Calculated properties

With PBEsol, we obtain for NiPd [P-3m1, trigonal] an elastic constant C12 of 165.1 GPa, an elastic constant C13 of 153.6 GPa, an elastic constant C33 of 312.9 GPa, an elastic constant C44 of 45.08 GPa, a largest spin moment on one atom of 0.786 μB and a Drude plasma energy (mean over directions) of 5.857 eV. With AM05, we obtain for bcc Fe [Im-3m, cubic] an elastic constant C12 of 170.0 GPa, an elastic constant C44 of 128.0 GPa and a largest spin moment on one atom of 2.119 μB. Measurements on Fe (Im-3m) find a C12 of 146 GPa (single crystal, derived from measured Young's and shear moduli), a C44 of 116 GPa (bcc, 250 K) and an ordered moment of 2.2 μB (for Fe, neutron scattering). With PBE, we obtain for Co [Fm-3m, cubic] an elastic constant C12 of 175.3 GPa, an elastic constant C44 of 146.4 GPa, a largest spin moment on one atom of 1.642 μB, a transverse speed of sound in a polycrystal of 3.357 km/s and an elastic Debye temperature of 504.1 K. When Co (Fm-3m) is measured, the C12 is 160 GPa (298 K), the C44 is 92 GPa (298 K) and the Debye temperature is 410 K (cubic). When Co (P63/mmc) is measured, the transverse speed of sound is 3000 m/s. When Co (cubic close-packed (fcc), nanocrystalline, Fm-3m) is measured, the ordered moment is 1.8 μB (film, 21.6 nm, for Co, 300 K, SQUID magnetometry). Calculations on Ni [Fm-3m] with PBEsol yield an elastic constant C12 of 183.4 GPa, an elastic constant C44 of 147.3 GPa, a largest spin moment on one atom of 0.605 μB, a Poisson's ratio (Hill average) of 0.297, a longitudinal speed of sound in a polycrystal of 6.277 km/s and a transverse speed of sound in a polycrystal of 3.373 km/s. When Ni (Fm-3m) is measured, the C12 is 147.3 GPa (cubic, single crystal, 298 K), the C44 is 123.5 GPa (10 MHz pulse-echo), the ordered moment is 0.62 μB (for Ni, neutron scattering), the Poisson's ratio is 0.3 (fcc), the longitudinal speed of sound is 5480 m/s and the transverse speed of sound is 3 km/s (isotropic). With PBEsol, we obtain for fcc CoH an elastic constant C12 of 152.8 GPa, an elastic constant C44 of 131.6 GPa, a largest spin moment on one atom of 1.189 μB, a Poisson's ratio (Hill average) of 0.269, a longitudinal speed of sound in a polycrystal of 7.081 km/s and a transverse speed of sound in a polycrystal of 3.981 km/s. As measured, it has an ordered moment of 1.3 μB (powder, for Co). Calculations on Co3Ta [Pm-3m, cubic] (fixed TaRu3 cell) with PBE yield an elastic constant C12 of 64.22 GPa, an elastic constant C44 of 80.01 GPa, a largest spin moment on one atom of 0.840 μB, a Poisson's ratio (Hill average) of 0.239, a longitudinal speed of sound in a polycrystal of 3.885 km/s and a transverse speed of sound in a polycrystal of 2.274 km/s. Calculations on L10 FePd with PBEsol yield an elastic constant C12 of 74.58 GPa, an elastic constant C13 of 149.7 GPa, an elastic constant C33 of 293.0 GPa, an elastic constant C44 of 114.0 GPa, a largest spin moment on one atom of 2.877 μB and a Poisson's ratio (Hill average) of 0.302. In the lab, it shows an ordered moment of 3.01 μB (for Fe, extrapolated from room temperature to 0 K, by neutron diffraction). Calculations on CdCo2Fe [Fm-3m, cubic] with PBE yield an elastic constant C12 of 137.5 GPa, an elastic constant C44 of 79.60 GPa, a largest spin moment on one atom of 2.761 μB and a Poisson's ratio (Hill average) of 0.368. With PBE, we obtain for MnZnTe2 [R-3m] an elastic constant C12 of 26.05 GPa, an elastic constant C13 of 38.88 GPa, an elastic constant C33 of 90.70 GPa, an elastic constant C44 of 17.33 GPa, a largest spin moment on one atom of 4.619 μB and a Poisson's ratio (Hill average) of 0.314. With LDA, we obtain for cubic HfO2 [Fm-3m, cubic] (remark: doubtful) an elastic constant C12 of 123.0 GPa. With PBEsol, we obtain for Mn [Im-3m, cubic] (remark: not the ground state) an elastic constant C12 of 253.0 GPa, an elastic constant C44 of 141.7 GPa and a largest spin moment on one atom of 0.633 μB. As measured, Mn (I-43m) has an ordered moment of 0.6 μB (for Mn). With PBEsol, we obtain for SnNiPF [P4/mmm] an elastic constant C12 of 66.85 GPa, an elastic constant C13 of 43.57 GPa, an elastic constant C33 of 323.6 GPa, an elastic constant C44 of 10.50 GPa, a largest spin moment on one atom of 0.773 μB and a Poisson's ratio (Hill average) of 0.350.